DFT results

We ran DFT (PBEsol) on Cr$_{4}$Ga (space group I4/m) and found that its density of states within about 0.4 eV of the Fermi level is 0.690 states/eV per atom and its highest zone-centre vibration of the computed cell is 344.2 cm⁻¹. We ran DFT (PBEsol) on Nb$_{4}$Ta$_{3}$TiSi$_{4}$ (space group C2/m) and found that its density of states within about 0.4 eV of the Fermi level is 0.588 states/eV per atom, its shear modulus (Hill average) is 70.36 GPa, its Young's modulus (Hill average) is 188.0 GPa, its highest zone-centre vibration of the computed cell is 402.1 cm⁻¹, its Poisson's ratio (Hill average) is 0.336 and its longitudinal speed of sound in a polycrystal is 5.562 km/s. When ScVF6 (space group Fm-3m) is calculated with rSCAN (remark: doubtful: the run may have ended in a false, metastable or unconverged electronic or spin state), the density of states within about 0.4 eV of the Fermi level is 0.499 states/eV per atom. We ran DFT (PBEsol) on ordered SrScIn$_{0.75}$Ga$_{0.25}$ (space group I4mm) and found that its density of states within about 0.4 eV of the Fermi level is 0.778 states/eV per atom. When BaGaSi (space group P-6m2) is calculated with r²SCAN+D3(BJ), the density of states within about 0.4 eV of the Fermi level is 0.422 states/eV per atom and the energy of mixing from BaSi2 and BaGa2 in the P-3m1 structure is -54.80 meV/atom. We ran DFT (r2SCAN) on Lu$_{2}$Pt$_{2}$Ga (space group C2/m) and found that its density of states within about 0.4 eV of the Fermi level is 0.546 states/eV per atom and its highest zone-centre vibration of the computed cell is 220.4 cm⁻¹. When Ru$_{3}$Pt (space group Pm-3m) is calculated with DFT (r2SCAN), the density of states within about 0.4 eV of the Fermi level is 1.001 states/eV per atom, the shear modulus (Hill average) is 201.1 GPa, the Young's modulus (Hill average) is 499.7 GPa, the highest zone-centre vibration of the computed cell is 183.9 cm⁻¹, the Poisson's ratio (Hill average) is 0.243 and the longitudinal speed of sound in a polycrystal is 6.320 km/s. When La2NiPdMn2Ge4 (space group C222) is calculated with DFT-LDA, the density of states within about 0.4 eV of the Fermi level is 0.788 states/eV per atom, the spin polarisation near the Fermi level is -4.81 % and the largest spin moment on one atom is 2.911 μB. We ran DFT-LDA on ZrCu$_{2}$Si$_{2}$ (space group Fmmm) and found that its density of states within about 0.4 eV of the Fermi level is 0.242 states/eV per atom. When NiAgCu$_{3}$Al$_{2}$ (space group Cm) is calculated with DFT (PBEsol), the density of states within about 0.4 eV of the Fermi level is 0.312 states/eV per atom and the highest zone-centre vibration of the computed cell is 324.8 cm⁻¹. When ordered Mg$_{2.5}$Cd$_{0.5}$Zn$_{2}$Sn (space group I4/mmm) (+1.6% equibiaxial strain in (001)) is calculated with DFT-LDA, the density of states within about 0.4 eV of the Fermi level is 0.347 states/eV per atom. When LiSeS$_{7}$ (space group Cm) is calculated with rVV10, the density of states within about 0.4 eV of the Fermi level is 0.269 states/eV per atom, the highest zone-centre vibration of the computed cell is 651.8 cm⁻¹ and the energy of mixing from LiSe8 and LiS8 in the C2/m structure is -1.561 meV/atom. When CaMg$_{3}$La$_{2}$ (space group P4/mmm) is calculated with DFT (PBEsol), the density of states within about 0.4 eV of the Fermi level is 0.945 states/eV per atom and the highest zone-centre vibration of the computed cell is 205.6 cm⁻¹. Measurements on MnGa4 (Im-3m) find an ordered moment of 0.8 μB (for Mn, at 1.5 K, by neutron powder diffraction, on a polycrystal). We ran rMS-RPBEl on MnGa$_{4}$ (space group Im-3m) (at 8 gigapascals) and found that its density of states within about 0.4 eV of the Fermi level is 0.265 states/eV per atom and its largest spin moment on one atom is 1.293 μB. When MgFe$_{2}$O$_{3}$ (space group C2/m) (at 3 gigapascals) is calculated with DFT (PBEsol) (remark: not the ground state), the density of states within about 0.4 eV of the Fermi level is 0.574 states/eV per atom, the highest zone-centre vibration of the computed cell is 499.3 cm⁻¹ and the largest spin moment on one atom is 3.297 μB. We ran AM05 on Hf$_{2}$TaZr$_{3}$N$_{6}$ (space group R32) and found that its density of states within about 0.4 eV of the Fermi level is 0.302 states/eV per atom. We ran DFT (r2SCAN) on EuGe2-type calcium disilicide and found that its density of states within about 0.4 eV of the Fermi level is 0.162 states/eV per atom, its shear modulus (Hill average) is 39.66 GPa, its Young's modulus (Hill average) is 98.96 GPa, its elastic constant C11 is 151.2 GPa, its elastic constant C12 is 55.71 GPa and its elastic constant C13 is 34.12 GPa. We ran optB88-vdW on Y3SbAsSe (space group C2) and found that its density of states within about 0.4 eV of the Fermi level is 0.316 states/eV per atom. When CoGa$_{2}$ (space group P4/mmm) is calculated with WC, the density of states within about 0.4 eV of the Fermi level is 0.529 states/eV per atom. When AlBiS$_{2}$ (space group C2/c) is calculated with DFT (PBEsol), the density of states within about 0.4 eV of the Fermi level is 0.109 states/eV per atom. When Sr$_{4}$Ir$_{2}$Pt$_{2}$C$_{3}$N (space group Fmmm) is calculated with optB86b-vdW, the density of states within about 0.4 eV of the Fermi level is 0.369 states/eV per atom. We ran DFT (r2SCAN) on V$_{3}$MoS$_{5}$Se$_{3}$ (space group P3m1) and found that its density of states within about 0.4 eV of the Fermi level is 0.199 states/eV per atom, its spin polarisation near the Fermi level is -47.38 % and its largest spin moment on one atom is 1.033 μB. When Al$_{6}$GaN$_{3}$As$_{4}$ (space group R3m) is calculated with DFT (r2SCAN), the density of states within about 0.4 eV of the Fermi level is 0.055 states/eV per atom. We ran HISS on Ba2SrLa3Ca6 (space group I4mm) (+1.5% biaxial strain in the (110) plane) and found that its density of states within about 0.4 eV of the Fermi level is 1.170 states/eV per atom, its energy relative to the unstrained cell is 1.375 meV/atom and its mean in-plane stress, positive in tension is 0.327 GPa.